Q: What does PBEsol on HSE06 bands with spin–orbit coupling give for YAlN2 (P3m1, no. 156) (uniaxial [1-100] strain of -3%)?
A: The electron mobility at 300 K (mean over directions) is 367.1 cm²/(V s), the electron mobility at 300 K (along the stress) is 386.8 cm²/(V s), the electron mobility at 300 K (across the stress, on average) is 357.2 cm²/(V s), the hole mobility at 300 K (mean over directions) is 17.19 cm²/(V s), the hole mobility at 300 K (along the stress) is 20.75 cm²/(V s) and the hole mobility at 300 K (across the stress, on average) is 15.41 cm²/(V s).

Task: estimate the PBEsol on HSE06 bands with spin–orbit coupling result for NaAuH2 (R-3m, no. 166).
Answer: electron mobility at 300 K (mean over directions) 105.3 cm²/(V s), electron mobility at 300 K (in the basal plane) 141.1 cm²/(V s) and electron mobility at 300 K (along c) 33.79 cm²/(V s)

Q: What does PBEsol on HSE06 bands with spin–orbit coupling give for GeSiN2O (Cm, no. 8) (+0.5% biaxial strain parallel to (001))?
A: The electron mobility at 300 K (mean over directions) is 202.2 cm²/(V s), the electron mobility at 300 K (in the strained plane, on average) is 191.9 cm²/(V s) and the electron mobility at 300 K (normal to the strained plane) is 222.8 cm²/(V s).

Q: What does PBEsol on HSE06 bands with spin–orbit coupling give for MgZnO2 (P3m1) (+1% biaxial strain in the (0001) plane)?
A: The electron mobility at 300 K (mean over directions) is 172.2 cm²/(V s), the electron mobility at 300 K (in the strained plane, on average) is 200.2 cm²/(V s) and the electron mobility at 300 K (normal to the strained plane) is 116.3 cm²/(V s).

Q: What does PBEsol on HSE06 bands with spin–orbit coupling give for SnGeSi6 (P-42m, no. 111) (remark: doubtful)?
A: The electron mobility at 300 K (mean over directions) is 3112 cm²/(V s), the electron mobility at 300 K (in the basal plane) is 2448 cm²/(V s), the electron mobility at 300 K (along c) is 4440 cm²/(V s), the electron mobility at 300 K (in the strained plane, on average) is 2448 cm²/(V s), the electron mobility at 300 K (normal to the strained plane) is 4440 cm²/(V s) and the hole mobility at 300 K (mean over directions) is 2172 cm²/(V s).

Task: estimate the PBEsol on HSE06 bands with spin–orbit coupling result for ZnAl2SnN4 (I-4, no. 82).
Answer: electron mobility at 300 K (mean over directions) 711.2 cm²/(V s), electron mobility at 300 K (in the basal plane) 733.2 cm²/(V s), electron mobility at 300 K (along c) 667.2 cm²/(V s), hole mobility at 300 K (mean over directions) 34.78 cm²/(V s), hole mobility at 300 K (in the basal plane) 31.15 cm²/(V s) and hole mobility at 300 K (along c) 42.05 cm²/(V s)

Task: estimate the PBEsol on HSE06 bands with spin–orbit coupling result for NaYSeTe (R3m, no. 160) (remark: doubtful).
Answer: electron mobility at 300 K (mean over directions) 39.84 cm²/(V s), electron mobility at 300 K (in the basal plane) 43.75 cm²/(V s), electron mobility at 300 K (along c) 32.02 cm²/(V s), hole mobility at 300 K (mean over directions) 44.60 cm²/(V s), hole mobility at 300 K (in the basal plane) 61.77 cm²/(V s) and hole mobility at 300 K (along c) 10.25 cm²/(V s)

Task: estimate the PBEsol on HSE06 bands with spin–orbit coupling result for Li3Sb (Pm-3n).
Answer: electron mobility at 300 K (mean over directions) 227.9 cm²/(V s) and hole mobility at 300 K (mean over directions) 227.2 cm²/(V s)

Q: What does PBEsol on HSE06 bands with spin–orbit coupling give for NaAgO (Cmme, no. 67)?
A: The electron mobility at 300 K (mean over directions) is 39.77 cm²/(V s) and the hole mobility at 300 K (mean over directions) is 52.66 cm²/(V s).

Task: estimate the PBEsol on HSE06 bands with spin–orbit coupling result for ScGaAlN3 (Imm2, no. 44) (-3% biaxial strain parallel to (001)).
Answer: electron mobility at 300 K (mean over directions) 219.3 cm²/(V s), electron mobility at 300 K (in the strained plane, on average) 152.1 cm²/(V s), electron mobility at 300 K (normal to the strained plane) 353.7 cm²/(V s), hole mobility at 300 K (mean over directions) 99.24 cm²/(V s), hole mobility at 300 K (in the strained plane, on average) 109.8 cm²/(V s) and hole mobility at 300 K (normal to the strained plane) 78.08 cm²/(V s)

Q: What does PBEsol on HSE06 bands with spin–orbit coupling give for InAlN2 (Pmc21, no. 26) (-1.6% biaxial strain parallel to (010))?
A: The electron mobility at 300 K (mean over directions) is 671.0 cm²/(V s), the electron mobility at 300 K (in the strained plane, on average) is 622.8 cm²/(V s), the electron mobility at 300 K (normal to the strained plane) is 767.2 cm²/(V s), the hole mobility at 300 K (mean over directions) is 38.29 cm²/(V s), the hole mobility at 300 K (in the strained plane, on average) is 52.99 cm²/(V s) and the hole mobility at 300 K (normal to the strained plane) is 8.889 cm²/(V s).

Task: estimate the PBEsol on HSE06 bands with spin–orbit coupling result for AgBS2 (I-42d, no. 122).
Answer: electron mobility at 300 K (mean over directions) 259.6 cm²/(V s), electron mobility at 300 K (in the basal plane) 242.2 cm²/(V s), electron mobility at 300 K (along c) 294.3 cm²/(V s), hole mobility at 300 K (mean over directions) 30.48 cm²/(V s), hole mobility at 300 K (in the basal plane) 35.13 cm²/(V s) and hole mobility at 300 K (along c) 21.17 cm²/(V s)

Q: What does PBEsol on HSE06 bands with spin–orbit coupling give for BaSrGe (F-43m, no. 216)?
A: The electron mobility at 300 K (mean over directions) is 17.64 cm²/(V s) and the hole mobility at 300 K (mean over directions) is 15.98 cm²/(V s).

Q: What does PBEsol on HSE06 bands with spin–orbit coupling give for SrCaLi2P2 (P-3m1)?
A: The electron mobility at 300 K (mean over directions) is 48.12 cm²/(V s), the electron mobility at 300 K (in the basal plane) is 60.72 cm²/(V s), the electron mobility at 300 K (along c) is 22.93 cm²/(V s), the hole mobility at 300 K (mean over directions) is 84.53 cm²/(V s), the hole mobility at 300 K (in the basal plane) is 48.94 cm²/(V s) and the hole mobility at 300 K (along c) is 155.7 cm²/(V s).

Task: estimate the PBEsol on HSE06 bands with spin–orbit coupling result for AlBAs2 (P-4m2, no. 115) (uniaxial [001] strain of -0.8%).
Answer: electron mobility at 300 K (mean over directions) 293.4 cm²/(V s), electron mobility at 300 K (along the stress) 138.4 cm²/(V s), electron mobility at 300 K (across the stress, on average) 370.9 cm²/(V s), hole mobility at 300 K (mean over directions) 919.6 cm²/(V s) and hole mobility at 300 K (across the stress, on average) 972.1 cm²/(V s)

Task: estimate the PBEsol on HSE06 bands with spin–orbit coupling result for Sb2S3 (P-3m1).
Answer: electron mobility at 300 K (mean over directions) 128.3 cm²/(V s), electron mobility at 300 K (in the basal plane) 184.2 cm²/(V s), electron mobility at 300 K (along c) 16.60 cm²/(V s), hole mobility at 300 K (mean over directions) 48.87 cm²/(V s), hole mobility at 300 K (in the basal plane) 48.26 cm²/(V s) and hole mobility at 300 K (along c) 50.11 cm²/(V s)
In experiments on Sb2S3 (Pnma), the hole mobility is 1 cm²/(V s) (single crystal, 300 K, drift mobility). In experiments on Sb2S3 (orthorhombic, Pnma), the electron mobility is 15 cm²/(V s), the hole mobility is 45 cm²/(V s) and the hole mobility is 45 cm²/(V s) (300 K).

Task: estimate the PBEsol on HSE06 bands with spin–orbit coupling result for RbAgTe (P63/mmc).
Answer: electron mobility at 300 K (mean over directions) 444.5 cm²/(V s), electron mobility at 300 K (in the basal plane) 571.1 cm²/(V s), electron mobility at 300 K (along c) 191.4 cm²/(V s), hole mobility at 300 K (mean over directions) 129.2 cm²/(V s), hole mobility at 300 K (in the basal plane) 184.0 cm²/(V s) and hole mobility at 300 K (along c) 19.78 cm²/(V s)

Q: What does PBEsol on HSE06 bands with spin–orbit coupling give for In2AlN3 (I-4m2, no. 119) (+1.5% biaxial strain parallel to (001))?
A: The electron mobility at 300 K (mean over directions) is 1673 cm²/(V s), the electron mobility at 300 K (in the strained plane, on average) is 1782 cm²/(V s), the electron mobility at 300 K (normal to the strained plane) is 1455 cm²/(V s), the hole mobility at 300 K (mean over directions) is 78.81 cm²/(V s), the hole mobility at 300 K (in the strained plane, on average) is 81.28 cm²/(V s) and the hole mobility at 300 K (normal to the strained plane) is 73.87 cm²/(V s).

Task: estimate the PBEsol on HSE06 bands with spin–orbit coupling result for hexagonal zinc telluride (P63mc, no. 186) (strained +5.4% in shear between [1-100] and [11-20]).
Answer: electron mobility at 300 K (mean over directions) 1251 cm²/(V s) and hole mobility at 300 K (mean over directions) 197.1 cm²/(V s)
In the lab, ZnTe (F-43m) shows a hole mobility of 0.01 m²/(V s) (300 K, p-type). In the lab, unstrained ZnTe (zincblende, F-43m) shows an electron mobility of 330 cm²/(V s).

Task: estimate the PBEsol on HSE06 bands with spin–orbit coupling result for 2H-molybdenum(IV) telluride (P63/mmc, no. 194) (uniaxial [1-100] strain of +0.75%).
Answer: electron mobility at 300 K (mean over directions) 159.1 cm²/(V s), electron mobility at 300 K (along the stress) 142.3 cm²/(V s), electron mobility at 300 K (across the stress, on average) 167.6 cm²/(V s), hole mobility at 300 K (mean over directions) 86.06 cm²/(V s), hole mobility at 300 K (along the stress) 107.0 cm²/(V s) and hole mobility at 300 K (across the stress, on average) 75.58 cm²/(V s)

Q: What does PBEsol on HSE06 bands with spin–orbit coupling give for Ge3Si (P-4m2, no. 115) (at a pressure of 8 GPa) (remark: doubtful)?
A: The electron mobility at 300 K (mean over directions) is 550.0 cm²/(V s), the electron mobility at 300 K (in the basal plane) is 458.7 cm²/(V s), the electron mobility at 300 K (along c) is 732.7 cm²/(V s), the hole mobility at 300 K (mean over directions) is 2036 cm²/(V s), the hole mobility at 300 K (in the basal plane) is 2047 cm²/(V s) and the hole mobility at 300 K (along c) is 2014 cm²/(V s).
When Si0.25Ge0.75 (alloy, Fd-3m) is measured, the electron mobility is 370 cm²/(V s) (2.9e+16 carriers per cm³).

Q: What does PBEsol on HSE06 bands with spin–orbit coupling give for In2BP3 (I-4m2, no. 119)?
A: The electron mobility at 300 K (mean over directions) is 176.8 cm²/(V s), the electron mobility at 300 K (in the basal plane) is 210.5 cm²/(V s), the electron mobility at 300 K (along c) is 109.3 cm²/(V s), the electron mobility at 300 K (in the strained plane, on average) is 210.5 cm²/(V s), the electron mobility at 300 K (normal to the strained plane) is 109.3 cm²/(V s) and the hole mobility at 300 K (mean over directions) is 277.0 cm²/(V s).

Task: estimate the PBEsol on HSE06 bands with spin–orbit coupling result for ScAgSSe (R3m, no. 160).
Answer: electron mobility at 300 K (mean over directions) 30.64 cm²/(V s), electron mobility at 300 K (in the basal plane) 32.94 cm²/(V s), electron mobility at 300 K (along c) 26.05 cm²/(V s), hole mobility at 300 K (mean over directions) 89.50 cm²/(V s), hole mobility at 300 K (in the basal plane) 99.55 cm²/(V s) and hole mobility at 300 K (along c) 69.41 cm²/(V s)

Q: What does PBEsol on HSE06 bands with spin–orbit coupling give for MgZnTe2 (P-4m2, no. 115) (+1% biaxial strain parallel to (100))?
A: The electron mobility at 300 K (mean over directions) is 586.0 cm²/(V s), the electron mobility at 300 K (in the strained plane, on average) is 590.7 cm²/(V s), the electron mobility at 300 K (normal to the strained plane) is 576.7 cm²/(V s), the hole mobility at 300 K (mean over directions) is 75.20 cm²/(V s), the hole mobility at 300 K (in the strained plane, on average) is 50.50 cm²/(V s) and the hole mobility at 300 K (normal to the strained plane) is 124.6 cm²/(V s).

Q: What does PBEsol on HSE06 bands with spin–orbit coupling give for tin(II) oxide (P213, no. 198)?
A: The electron mobility at 300 K (mean over directions) is 23.33 cm²/(V s).

Q: What does PBEsol on HSE06 bands with spin–orbit coupling give for antifluorite dimagnesium silicide (strained +1.5% in shear between [001] and [110])?
A: The electron mobility at 300 K (mean over directions) is 525.4 cm²/(V s) and the hole mobility at 300 K (mean over directions) is 200.3 cm²/(V s).
In the lab, unstrained Mg2Si (Fm-3m) shows a hole mobility of 65 cm²/(V s) (300 K, Hall mobility). In the lab, unstrained Mg2Si (antifluorite, Fm-3m) shows an electron mobility of 400 cm²/(V s).

Q: What does PBEsol on HSE06 bands with spin–orbit coupling give for Y2CS (R3m, no. 160) (-2.25% biaxial strain parallel to (11-20))?
A: The electron mobility at 300 K (mean over directions) is 422.6 cm²/(V s), the electron mobility at 300 K (in the strained plane, on average) is 388.6 cm²/(V s), the electron mobility at 300 K (normal to the strained plane) is 490.5 cm²/(V s) and the hole mobility at 300 K (normal to the strained plane) is 34.24 cm²/(V s).

Q: What does PBEsol on HSE06 bands with spin–orbit coupling give for PtSeO4 (I-4, no. 82)?
A: The electron mobility at 300 K (mean over directions) is 114.6 cm²/(V s), the electron mobility at 300 K (in the basal plane) is 135.1 cm²/(V s) and the electron mobility at 300 K (along c) is 73.70 cm²/(V s).

Q: What does PBEsol on HSE06 bands with spin–orbit coupling give for InAl3Sb4 (I-42m, no. 121)?
A: The electron mobility at 300 K (mean over directions) is 1291 cm²/(V s), the electron mobility at 300 K (in the basal plane) is 1318 cm²/(V s), the electron mobility at 300 K (along c) is 1237 cm²/(V s), the hole mobility at 300 K (mean over directions) is 464.9 cm²/(V s), the hole mobility at 300 K (in the basal plane) is 477.4 cm²/(V s) and the hole mobility at 300 K (along c) is 439.9 cm²/(V s).

Q: What does PBEsol on HSE06 bands with spin–orbit coupling give for KMgSb (P63/mmc, no. 194) (remark: doubtful)?
A: The electron mobility at 300 K (mean over directions) is 470.0 cm²/(V s), the electron mobility at 300 K (in the basal plane) is 537.7 cm²/(V s), the electron mobility at 300 K (along c) is 334.6 cm²/(V s), the hole mobility at 300 K (mean over directions) is 99.14 cm²/(V s), the hole mobility at 300 K (in the basal plane) is 139.9 cm²/(V s) and the hole mobility at 300 K (along c) is 17.68 cm²/(V s).

Task: estimate the PBEsol on HSE06 bands with spin–orbit coupling result for Mg2STe (R-3m, no. 166).
Answer: electron mobility at 300 K (mean over directions) 164.4 cm²/(V s), electron mobility at 300 K (in the basal plane) 168.2 cm²/(V s), electron mobility at 300 K (along c) 156.8 cm²/(V s), hole mobility at 300 K (mean over directions) 68.75 cm²/(V s), hole mobility at 300 K (in the basal plane) 99.54 cm²/(V s) and hole mobility at 300 K (along c) 7.175 cm²/(V s)

Task: estimate the PBEsol on HSE06 bands with spin–orbit coupling result for AlB3N4 (Cm, no. 8) (remark: doubtful).
Answer: electron mobility at 300 K (mean over directions) 55.80 cm²/(V s) and electron mobility at 300 K (across the stress, on average) 51.41 cm²/(V s)